DFT results

compound	space group	case	expt.	functional	result
TaAu3Zn2	P4/mmm	-	-	HSE06	calculated VBM–CBM gap 0.0 eV
MgLaAgP2	P3m1	-	-	LDA	formation enthalpy -0.9 eV per atom
Nb4TiMo	P-3m1	-	-	r2SCAN+SOC	calculated VBM–CBM gap 0.0 eV
Mg2PN3	Cmc21	-	band gap = 5.3 eV (powder, N K-edge X-ray emission and absorption spectroscopy)	r2SCAN+D4	calculated VBM–CBM gap 4.4 eV
ZrO2 (zirconia)	P42/nmc	+3% shear strain between [100] and [001]	unstrained ZrO2 (tetragonal, P42/nmc): thermal conductivity = 2.5 W/(m K) (ceramic, 293 K, Y2O3-stabilised (Y-TZP)), thermal conductivity = 3 W/(m K) (ceramic, yttria-stabilised (Y-TZP))	PBEsol	lowest optical-branch frequency at the BZ center (negative for an imaginary mode) 120.8 cm-1; direction-averaged lattice contribution to the thermal conductivity at 300 K 5.451 W/mK; lattice thermal conductivity κ_⊥ (normal to c) at 300 K 6.028 W/mK; lattice contribution to the c-axis thermal conductivity at 300 K 4.298 W/mK; orientation-averaged phonon thermal conductivity at 300 K for isotopically pure material 5.471 W/mK
KAg2PSe4	I-42m	-	-	r2SCAN	hole effective mass (harmonic mean over directions) 0.478 m_e
ZnTe	F-43m	-	volume = 28.22 Å³/atom (diffraction)	PET-OMAD-S (machine-learned potential)	mean atomic volume 28 A^3/atom
AlInO2Cl2	Pmm2	-	-	HSE06+D3	calculated smallest valence-to-conduction band gap at the same k-point 5.165 eV
LuInS2	R3m	-	-	r2SCAN	formation enthalpy -1.6 eV per atom
Ag3TiF7	R3m	+2% uniaxial strain along [11-20], other dimensions held	-	PBEsol	lowest optical-branch frequency at the BZ center (negative for an imaginary mode) 36.35 cm-1; average ε_∞ 3.911; isotropically averaged refractive index n(λ → ∞) 1.978
Mg3ZnO4	P4/mmm	-1.5% uniaxial strain along [100]	-	PBEsol	calculated smallest valence-to-conduction band gap at the same k-point 3.516 eV
TiZrS3Se	Cm	-	-	optB86b-vdW	calculated VBM–CBM gap 0.2 eV